compound; space group; system; functional; remark; result; experiment
CuGaZn₃; #63; (010) slab, 17.2 Å thick layer; HISS; doubtful: it includes the strain energy of another functional's geometry; specific surface energy 1.0 J m⁻²; -
Hf2NiSi2; P4/mbm; neutral Ni vacancy, 30-atom cell; BLYP; -; DOS near E_F (about ±0.4 eV) 0.419 states/eV per atom; -
AgAl₃Co₂; #123; (110) slab, 10.0 Å thick layer; DFT (PBEsol); -; "average nearest-neighbor distance ⟨d_NN⟩ 2.462 Å; distance between the top and bottom atomic planes of the slab 8.254 Å; separation of the closest pair of atoms 2.345 Å"; -
Ca3AgIn2; P4/mmm; -; r2SCAN meta-GGA; doubtful; DOS near E_F (about ±0.2 eV) 0.481 states/eV per atom; -
AlCrFeHf; #216; Zn-for-Fe substitution (ZnFe), on 1 of 8 sublattice sites; r2SCAN meta-GGA; -; energy of substitution 1.5 eV; -
RhRu₅; #155; (10-10) slab, 6.7 Å thick layer; r2SCAN meta-GGA; -; DOS near E_F (about ±0.2 eV) 1.298 states/eV per atom; -
PSnSr₄; #123; -; r2SCAN meta-GGA; -; "a-axis lattice constant 5.392 Å; lattice constant c 7.644 Å"; -
Sn₅Sr; #71; -; r2SCAN meta-GGA; -; "a-axis lattice constant 4.552 Å; b-axis lattice constant 7.122 Å; lattice constant c 10.93 Å; mass density 6.383 g/cc; average nearest-neighbor distance ⟨d_NN⟩ 3.102 Å; separation of the closest pair of atoms 2.950 Å"; -
Cd₂HgSSe₂; #119; -; r2SCAN meta-GGA; -; ΔE_f -0.6 eV atom⁻¹; -
HfP₃Y₂; #139; neutral Y monovacancy (VY), 30-site supercell; DFT (PBEsol); -; DOS near E_F (about ±0.4 eV) 0.210 states/eV per atom; -
Ni₅OS₇; #8; -; DFT (PBEsol); -; ΔE_f -0.4 eV atom⁻¹; -
NbRu₆Ta₂Ti₃; #99; neutral Ru on the Ti site (RuTi) (site 3 of 3), supercell size: 24 atoms, reference: pure elements; WC; doubtful: it includes the strain energy of another functional's geometry; ΔE_f 2.4 eV; -
Ge₈Hf₂Pd₄TiZr; #107; -; vdW-DF; -; DOS near E_F (about ±0.4 eV) 0.560 states/eV per atom; -
KNbO₃; #99; Ni-for-Nb substitution (NiNb), x_Ni = 16.7%; HSE06 hybrid DFT; -; calculated energy separation between the highest filled and lowest empty states 0.000 eV; -
GaIn₂Mg₆; #71; -; MACE-MPA-0 (machine-learned potential); -; bulk elastic modulus 38 GPa; -
Ca₂O₇V₂; #12; -; MS1; -; calculated E_g (direct) 3.871 eV; Ca2O7V2 (P-1): band gap 2.67 eV (powder, UV-visible absorption edge)
CrCu₂Pd₉; #123; neutral Pd on the Cr site (PdCr), 48-site supercell; DFT (PBEsol); not the ground state; "mean radial displacement of the defect's first coordination shell (positive outward) 0.033 Å; maximum displacement of a host atom from its unrelaxed position 0.033 Å"; -
MgZnLa2Sn2; Immm; -; r2SCAN+SOC; -; calculated bandgap 0.0 eV; -
Cd₃HgS₂Te₂; #156; (11-20) slab, 10.9 Å thick layer; HSE06 hybrid DFT; -; IP 5.7 eV; -
BiInSe3; Pnma; (100) surface, 4.9 Å film; HISS; -; IP 6.2 eV; -
As₅In₆N; #156; neutral In on the As site (InAs) (site 5 of 5), 36-site supercell; HSE06 hybrid DFT; -; calculated energy separation between the highest filled and lowest empty states 0.000 eV; -
CoCuH₆K₂; #164; (11-20) slab, 5.6 Å thick layer; HSE06 hybrid DFT; -; calculated E_g (direct) 2.986 eV; -
Ag₁₀AlCd; #12; -; DFT (PBEsol); -; "DOS near E_F (about ±0.4 eV) 0.278 states/eV per atom; mixing energy relative to Ag₅Al and Ag₅Cd in the C2/m structure 1.209 meV/atom"; -
B₃Nb₂; #63; (001) slab, 6.2 Å thick layer; vdW-DF-C09; -; DOS near E_F (about ±0.2 eV) 0.386 states/eV per atom; -